Calculated properties

hybrid DFT (HSE06) gives AgCuInGaS4 [I-4] a calculated smallest direct gap of 1.60 eV.
DFT (r2SCAN) predicts that YNiBi [Pnma] has a theoretical density of 9.21 g/cc, a decomposition energy (negative if stable) of 163 meV per atom, a crystal binding energy relative to isolated atoms of 4.28 eV atom⁻¹ and an electronic DOS g(EF) of 0.35 per eV per atom.
G₀W₀@r²SCAN gives BF3 [P212121] a calculated G0W0+SOC direct band gap of 14.61 eV and a calculated G₀W₀+SOC gap difference Eg(direct) − Eg(fundamental) of 0.11 eV.
r²SCAN+rVV10 gives CuFe2O2F4 [P42/mnm] an average volume per atom of 10.8 Å³ per atom.
r²SCAN+rVV10 predicts that MgRu2Te5 [I4/mcm] has a net spin moment of 0.00 μ_B/atom.
hybrid DFT (HSE06) gives 2H delafossite AgAlO2 a calculated smallest direct gap of 4.09 eV and a calculated band gap with SOC of 2.84 eV. Measurements on AgAlO2 (Pna21) find a band gap of 2.83 eV.
DFT (r2SCAN) gives W4Al [I4/m] a theoretical density of 16.18 g/cc, a decomposition energy (negative if stable) of 61 meV per atom, a crystal binding energy relative to isolated atoms of 7.10 eV atom⁻¹ and an electronic DOS g(EF) of 0.44 per eV per atom.
r²SCANh gives K2NaCr3H12 [C2/c] a net spin moment of 0.00 μ_B/atom.
DFT (r2SCAN) predicts that CeThO4 [P4/mmm] has a bulk modulus B of 194 GPa.
DFT (r2SCAN) gives WTc4(120) [I4/m] a γ_surf of 2.83 J/m².
DFT (r2SCAN) gives Fe3IrO6 [Ia-3] a G of 66 GPa and an elastic modulus (E) of 181 GPa.
a learned potential, on a structure that the potential relaxed and DFT didn't gives Ni2Pd9ZnSe2 [P4/mmm] a MLIP-relaxed volume (no DFT relaxation) of 14.92 Å³ per atom, an E_f (MLIP energy and geometry, not DFT-relaxed) of -0.220 eV atom⁻¹ and a MLIP energy above competing phases (MLIP-relaxed structure, no DFT relaxation) of 47 meV per atom.
DFT (r2SCAN) gives Ba2Mn2O5 [Ama2] an average volume per atom of 14.5 Å³ per atom.
r²SCAN+rVV10 predicts that SnSF2 [P1] has an E_form of -1.83 eV atom⁻¹.
DFT (r2SCAN) predicts that Na3Y2TiSe6 [P-3m1] has an E_form of -1.77 eV atom⁻¹.
hybrid DFT (HSE06) gives Pb2HfReO6 [C2/m] a calculated band-gap energy of 1.56 eV.
rev-vdW-DF2 predicts that AgNb2Br2F12 [P-1] has a theoretical density of 3.85 g/cc and a decomposition energy (negative if stable) of 2 meV per atom.
DFT (r2SCAN) gives Ni2WAl [P-1] an average volume per atom of 12.6 Å³ per atom.
r²SCAN+U predicts that Sr2BiFeO6 [C2/m] has a bulk modulus B of 146 GPa.
r²SCAN+rVV10 predicts that Sr2ScO3Cl [P4/nmm] has a bulk modulus B of 86 GPa.
DFT (r2SCAN) predicts that La2Ni2In [Pbam] has an average volume per atom of 22.9 Å³ per atom.
DFT (r2SCAN) gives Zr3MoN5 [C2/m] an E_form of -1.44 eV atom⁻¹.
r²SCAN+U gives VB2O4 [P21/c] a largest local moment of 2.29 μ_B, a μ_0M_s of 0.00 T and an energy advantage of parallel spin alignment over the best alternative arrangement of -5.3 meV per magnetic atom.
DFT (r2SCAN) gives LiMgCr6GaC3 [P2/m] an E_form of 0.05 eV atom⁻¹.
DFT (r2SCAN) predicts that Ni2TiS4 [P2/m] has a net spin moment of 0.00 μ_B/atom.
DFT (r2SCAN) predicts that Cu2CrO5 [I41/a] has a net spin moment of 0.00 μ_B/atom.
DFT (r2SCAN) gives CaAlGe3 [P-3m1] an average volume per atom of 22.6 Å³ per atom.
r²SCAN+U predicts that Ba2Fe6O11 [P-6] has a bulk modulus B of 76 GPa.
a study of an altermagnet's splitting in HSE06 (with r²SCAN+U's k-mesh correction) predicts that ludwigite-type Ni5SnO4(BO3)2 [Pnma] (remark: from a coarse k-mesh) has a HSE06 mean altermagnetic band splitting of 0.004 eV.
r²SCAN+U gives Li6Mn2O5F3 [C2/m] an E_form of -2.54 eV atom⁻¹.
r²SCAN+rVV10 predicts that Ca5Si6O17·5H2O [Cm] has an average volume per atom of 10.7 Å³ per atom.
HSE06 fit to orders gives Cu2O(SO4) [C2/c] (transition: Néel) a MFA antiferromagnetic ordering temperature T_N by total-energy mapping with the HSE06 hybrid functional of 57 K, a θCW (HSE06, fit to magnetic configurations) of 3 K, a HSE06 spin-wave bandwidth from exchange constants fitted to magnetic orderings of 45 meV and a magnon speed from a fit to HSE06 energies of magnetic configurations of 7.3 km s⁻¹. Experiment gives Cu2O(SO4) (C2/m) a Curie-Weiss temperature of -75 K (along b, from the magnetic susceptibility, on a single crystal).